DFT results

| crystal | symmetry | system | functional | cell volume per atom [A^3/atom] | measured |
|---|---|---|---|---|---|
| CdI2-type germanium diiodide | - | - | HSE06+D3 | 33.8 | GeI2 (P-6m2): volume = 32.94 Å³/atom (diffraction) |
| monoclinic LiBe$_4$AlN$_4$ | #11 | - | r2SCAN | 7.1 | - |
| orthorhombic NbCuB | #63 | - | r2SCAN | 11.6 | - |
| tetragonal Be$_3$Te$_2$Cl$_2$ | #122 | - | r2SCAN+rVV10 | 22.6 | - |
| trigonal Cs$_6$LaSc(AsO$_4$)$_4$ | #164 | - | r2SCAN | 19.1 | - |
| Cu2SiO3 | Cmc21 | - | r2SCAN | 13.4 | - |
| trigonal PbSiTeO$_6$ | #149 | - | r2SCAN+rVV10 | 12.9 | - |
| PbLaSnF7 | Cm | - | r2SCAN | 15.8 | - |
| orthorhombic BaYPd$_2$ | #59 | - | r2SCAN | 27.0 | - |
| MgZrIr2Sb2 | P-4m2 | - | r2SCAN | 20.7 | - |
| Y2Ni2Ga | Immm | - | r2SCAN | 18.4 | - |
| trigonal SrPbTeO$_6$ | #149 | - | r2SCAN+rVV10 | 15.0 | - |
| monoclinic RbNa$_2$BaH$_5$ | #5 | - | r2SCAN | 19.1 | - |
| monoclinic TlCu$_3$Se$_2$ | #12 | - | HSE06 | 20.3 | - |
| orthorhombic Sc$_2$Co$_2$Ga$_{10}$H | #42 | non-spin-polarized | r2SCAN | 15.0 | - |
| ZrNBr | R-3m | - | r2SCAN+rVV10 | 18.7 | ZrNBr (Pmmn): volume = 21.37 Å³/atom (diffraction) |
| cubic Ba$_2$RuH$_6$ | #225 | - | r2SCAN+rVV10 | 14.1 | - |
| orthorhombic Ba$_2$PtH$_6$ | #64 | - | r2SCAN | 14.5 | - |
| trigonal sodium yttrium bromide (Na$_3$YBr$_6$) | #163 | - | r2SCAN+rVV10 | 30.4 | - |
| BaCaYAlPo5 | Cmc21 | - | r2SCAN | 36.5 | - |
| monoclinic Hg$_2$PCl$_2$ | #12 | - | r2SCAN | 24.1 | - |
| Sc3Te4Cl | C2/m | - | r2SCAN+rVV10 | 31.4 | - |
| tetragonal ScVSi | #129 | - | r2SCAN | 16.6 | - |
| hexagonal Mg$_3$PtAu$_2$In$_3$ | #189 | - | r2SCAN | 19.8 | - |